Q: What does PW91 give for the (001) surface of rock-salt MgSe in Fm-3m (16.3 Å film)?
A: The theoretical smallest direct gap is 2.218 eV.
In the lab, bulk MgSe (zincblende, F-43m) shows a band gap of 4.0 eV.

Task: estimate the rSCAN result for an ultrathin sheet of rhombohedral GeSe in R3m (2-layer).
Answer: theoretical smallest direct gap 1.770 eV
As measured, GeSe (Pnma) has a smallest direct gap of 1.52 eV (nanostructure, 4 layers, diffuse reflectance).

Task: estimate the LAK result for the (11-20) ordered Cd0.5Zn0.5S0.5Se0.5 surface in P3m1 (film 8.1 angstroms in thickness).
Answer: theoretical smallest direct gap 2.681 eV
Experiment gives Cd0.5Zn0.5S0.5Se0.5 (wurtzite, P63mc) a band gap of 2.43 eV (film, 300 K, optical transmission).

Q: What does rev-vdW-DF2 give for ordered WS1.5Se0.5 in Cm?
A: The theoretical smallest direct gap is 1.530 eV.

Task: estimate the PBE0@PBE result for Zn3SSeTe in P3m1.
Answer: theoretical smallest direct gap 1.858 eV

Q: What does HSE06@PBE give for the (0001) alpha-quartz SiO2 surface (film 9.1 angstroms in thickness)?
A: The theoretical smallest direct gap is 5.713 eV.
In the lab, bulk SiO2 (P42/mnm) shows an optical gap of 8.75 eV (single crystal, 290 K, optical absorption threshold).

Q: What does r2SCAN give for the (110) surface of MgO in Fm-3m (4.5 Å film)?
A: The theoretical smallest direct gap is 1.842 eV.
As measured, bulk MgO (Fm-3m) has a band gap of 7.8 eV.

Q: What does HSE06 give for a (001) film of CsCl (about 14 Å thick, with Ag for the outermost Cs)?
A: The theoretical smallest direct gap is 3.764 eV.

Q: What does PBE give for the (010) surface of alpha-PbF2 in Pnma (3.9 Å film)?
A: The theoretical smallest direct gap is 4.490 eV.
Experimentally, bulk PbF2 (Fm-3m) has a band gap of 5.84 eV (298 K, reflectance).

Task: estimate the vdW-DF-C09 result for the (110) surface of RbAu in Pm-3m (8.9 Å film).
Answer: theoretical smallest direct gap 0.850 eV

Q: What does HSE06 give for the (110) surface of InN in F-43m (7.1 Å film)?
A: The theoretical smallest direct gap is 1.378 eV.
Experimentally, bulk InN (zincblende, F-43m) has a band gap of 0.61 eV (direct).

Task: estimate the r2SCAN result for ε-InSe in P-6m2.
Answer: theoretical smallest direct gap 0.676 eV
Measurements on it find a band gap of 1.31 eV (4 K, near-band-edge photoluminescence peak).

Task: estimate the PBE0@PBE result for the (11-20) BaAg2S2 surface in P-3m1 (film 4.3 angstroms in thickness).
Answer: theoretical smallest direct gap 3.041 eV

Task: estimate the HSE06@PBE result for the (010) CdAs surface in Pbca (film 7.8 angstroms in thickness).
Answer: theoretical smallest direct gap 1.264 eV

Q: What does WC give for alpha-quartz GeO2 in P3221?
A: The theoretical smallest direct gap is 3.532 eV.
Experimentally, GeO2 (P3221) has a band gap of 6.6 eV (hexagonal, quartz type).

Q: What does HSE06 give for BiSbTe3 in C2/m?
A: The theoretical smallest direct gap is 0.276 eV.